Compound	Space group	Case	Method	Remark	Result	experimental value
Mg2HfTiN4	P2/m	+1% uniaxial strain along [001]	B3PW91	-	theoretical bandgap energy 2.02 eV	-
Ga7P4As3	R3m	lattice parameters set to Al7P4As3 values	GGA-PBEsol	-	minimum optical phonon frequency ω_min at the Γ point (imaginary modes negative) 38.80 cm⁻¹	-
Li2ZnGeS4	I-42m	-	r²SCAN	without LO-TO splitting	highest-frequency Γ mode without LO–TO splitting 401 cm⁻¹	-
NaIn2I3 (sodium indium iodide)	Immm	-	PET-MAD-S 1.6 (machine-learned potential)	-	mean atomic volume 39.2 Å³/atom	-
PtPdIn intermetallic	C2/m	-	DFT-LDA	-	average DOS within approximately ±0.2 eV of the Fermi level 0.329 states/eV per atom	-
ordered Si0.5Ge0.5O2	Cc	biaxial ε∥ = +1.6%, (001) plane	r²SCAN	-	cell parameter a 5.072 Å; b 9.008 Å; unit-cell parameter c 8.383 Å; crystal density 2.856 g/cm3; shortest Si–X distance (X in the first shell) 1.619 Å; out-of-plane strain ε⊥ for the (001) orientation -0.364 %	-
BaScLiSSe2	Cmcm	under biaxial strain of +2% in the (100) plane, other dimensions fixed	HSE	-	theoretical lowest direct bandgap 2.438 eV; total energy per atom referenced to zero strain 6.949 meV/atom; direction-averaged in-plane stress σip (positive for tension) 2.269 GPa	-
MgAgInSe3 (magnesium silver indium selenide)	Cm	-	HSE	-	theoretical lowest direct bandgap 1.226 eV	-
Cs2ThBr5I	I4mm	-	r²SCAN	-	enthalpy of formation -2.15 eV/atom	-
LaLu3Te4F4	Imm2	-	r²SCAN	doubtful	ε∞ (isotropic average) 7.651; static refractive index n(0) averaged over directions 2.766	-
Cu2ZnSnS3Se	P1	+2% uniaxial strain along [010]	GGA-PBEsol	without LO-TO splitting	highest-frequency Γ mode without LO–TO splitting 325 cm⁻¹	-
lautite (CuAsS)	-	-	PET-OMAD-S (machine-learned potential)	-	mean atomic volume 18.9 Å³/atom	volume 19.37 Å³/atom (diffraction)